## KBiO2 (space group C2/c), (100) surface, 9.6 Å film
HSE06 results
computed E_g^dir: 3.144 eV

## Rb2PtH6 (space group Fm-3m), (110) surface, 11.9 Å film
TPSS results
computed E_g^dir: 4.492 eV

## Cs2PbBrI3 (space group Immm), (010) surface, 9.3 Å film
HSE06 results
computed E_g^dir: 2.896 eV

## InGa2P3 (space group C2/m)
PBEsol results
computed E_g^dir: 0.762 eV

## Mg2BrI3 (space group Pm), 2D form, 3 layers
HSE06+D3 results
computed E_g^dir: 4.601 eV

## BiSb5SeTe8 (space group Cm)
HSE06+D3 results
computed E_g^dir: 0.572 eV

## hafnium germanate (space group P4/nbm), (100) surface, 7.6 Å film
HSE06 results
computed E_g^dir: 5.465 eV

## Ga2Al3As5 (space group Cm), (010) surface, 4.0 Å film
HSE03 results
computed E_g^dir: 2.474 eV

## MgCdZn4O6, (100) surface slab, about 13 Å thick ({001} on the underlying tetragonal axes), with Sn for the outermost Zn
HSE06 results
computed E_g^dir: 2.797 eV

## antifluorite dilithium sulfide (space group Fm-3m), (110) surface, 8.0 Å film
HSE06@PBE results
computed E_g^dir: 4.503 eV

## Pb4SnS5 (space group C2/m)
WC results
remark: doubtful: the gap is so narrow that the bands may be crossed or inverted
computed E_g^dir: 0.131 eV

## α-TeO2 (space group P41212), (100) surface, 9.7 Å film
mBEEF results
computed E_g^dir: 3.226 eV
experiment: bulk TeO2 (alpha-TeO2 (paratellurite), P41212): smallest direct gap = 3.79 eV (powder, diffuse reflectance spectroscopy)